Calculated properties

1. AgTi (space group P-6m2): MACE-MPA-0 (machine-learned potential) energy of formation 0.02 eV/atom; vs observed: AgTi (P4/nmm): formation enthalpy = -0.01658 eV/atom (powder, direct synthesis calorimetry)
2. Pb6SSe3Te2 (space group C2/m): r2SCAN+rVV10 (remark: doubtful: it includes the strain energy of another functional's geometry) energy of formation -0.60 eV/atom